RhCuF8 [Imm2], (100) surface, 9.3 Å film by r2SCAN+rVV10 -> calculated bandgap 0.00 eV
La₂Ni₂In [#127], (100) facet, 3.8 Å film by LDA -> density of states N(E) averaged over approximately EF ± 0.2 eV 0.763 states/eV per atom
ordered Ga₀.₇₅Al₀.₂₅As [#8], (010) facet, 10.2 Å film by PBE+D3(BJ) -> valence band maximum below the vacuum level 5.21 eV
Bi2O2Se [I4/mmm], (101) surface, 7.4 Å film by r2SCAN -> calculated bandgap 2.12 eV
zinc-blende gallium nitride [#216], (110) facet, 9.7 Å film by LAK -> valence band maximum below the vacuum level 6.03 eV [experimental value: GaN (P63mc): ionisation energy 7.5 eV (p-type; sum of electron affinity and band gap)]
BiSbSe3 [R3m], sheet, 1 layer by LDA -> calculated minimum direct energy gap 1.049 eV
Pb₄Sn₂SeSTe₄ [#8] by PET-OMat-S (machine-learned potential) -> formation energy per atom -0.40 eV atom⁻¹
GeSiN₂O [#9], neutral N interstitial, 30-atom cell by LDA -> greatest distance moved by any host atom 1.454 Å
Sb4S3Te3 [Cm], sheet, 2 layers by HSE06@PBE (remark: doubtful) -> valence band maximum below the vacuum level 5.01 eV
tetragonal germanium disulfide [#122] by HSE06@PBE -> calculated width of the largest electronic gap close to EF 3.410 eV, calculated HOMO-LUMO energy gap ΔEHL 3.410 eV [experimental value: GeS2 (amorphous): optical gap 3.2 eV (298 K, approximate)]
LiNbO3-type lithium tantalate by PBE0@PBE -> calculated minimum direct energy gap 6.356 eV [experimental value: smallest direct gap 4.9 eV (298 K)]
ZrCuSi₂ [#129], In replacing Si (8-fold site), 1 in 16 by SevenNet-0 (machine-learned potential) -> substitution energy 0.87 eV
ordered WS₁.₅Se₀.₅ [#31] by PET-OMAD-S+D3(BJ) (machine-learned potential) -> average volume per atom 17.1 Å^3/atom
Hf₆ZrSnO₁₆ [#38] by HSE06 (remark: doubtful: it includes the strain energy of another functional's geometry) -> energy of mixing ΔE_mix (reference states: Hf₃ZrO₈ and Hf₃SnO₈, both in space group I-42m) 3.854 meV per atom
hcp Ni [P63/mmc], (0001) surface, 11.9 Å film by PBE -> net magnetization 0.64 μB per atom
Ge₂SiC [#160], (11-20) facet, 8.8 Å film by PBE -> density of states N(E) averaged over approximately EF ± 0.2 eV 0.303 states/eV per atom
ordered Sn₀.₂₅Si₀.₂₅Ge₀.₅ [#186], Nb replacing Sn, under +0.8% of biaxial strain in the (0001) plane (on the ordered crystal's own axes), 25% Nb by PBEsol -> density of states N(E) averaged over approximately EF ± 0.4 eV 0.276 states/eV per atom
BeBrCl [#46] by PBE+D3 -> calculated bandgap 5.91 eV
ZrS2 [P21/c], (010) surface, 6.3 Å film by PBE0@PBE -> valence band maximum below the vacuum level 5.20 eV [experimental value: ZrS2 (P-3m1): ionisation energy 6.9 eV (single crystal, (001) face, photoemission threshold)]
GaAl₂As₃ [#44], (100) facet, 4.1 Å film by PBE -> surface formation energy 0.53 J/m^2
Sr₄Hf₂ZrNbO₁₂ [#139] by PBE (remark: doubtful) -> density of states N(E) averaged over approximately EF ± 0.4 eV 0.195 states/eV per atom
TiGeSi, thin (010)-oriented layer, about 8 Å thick (on the ordered crystal's own axes), with C for the outermost Ge by PW91 -> workfunction 3.88 eV
Hf₂CO [#166] by PBE -> density of states N(E) averaged over approximately EF ± 0.4 eV 0.268 states/eV per atom
Ga8SeS7, sheet by HSE06@PBE -> calculated bandgap 3.31 eV
vanadium disulfide [#166], freestanding sheet, 2 layers by LDA -> workfunction 5.76 eV
WO3 [P4/nmm], neutral W vacancy, 32-atom cell by r2SCAN -> calculated HOMO-LUMO energy gap ΔEHL 0.000 eV
BiSbTe₃ [#12], freestanding sheet, 1 layer by PET-OMAD-S+D3(BJ) (machine-learned potential) -> cleavage energy Ecl 0.75 J/m^2
RhCo [#166], (10-10) facet, 3.8 Å film by PBEsol -> avg. NN distance rNN 2.426 Å, distance between the top and bottom atomic planes of the slab 2.747 Å, shortest interatomic distance 2.337 Å
tetragonal silicon disulfide, (110) facet, 6.0 Å film by HSE06@PBE -> valence band maximum below the vacuum level 7.50 eV
MgY₂Te₄ [#187], neutral Te monovacancy (4-fold site), 28-atom cell, from the pure elements by PET-OMat-S (machine-learned potential) -> formation enthalpy 3.51 eV
Zn₄Sn₂SiGeN₈ [#1] by PBEsol -> directionally averaged hole effective mass (harmonic mean) 0.441 mₑ, energy of mixing ΔE_mix (reference states: Zn₂SnSiN₄ and Zn₂SnGeN₄, both in space group Pc) 2.281 meV per atom
TaNb₂C₃ [#71], (010) facet, 4.4 Å film by PBEsol -> avg. NN distance rNN 2.125 Å, distance between the top and bottom atomic planes of the slab 2.247 Å, shortest interatomic distance 2.104 Å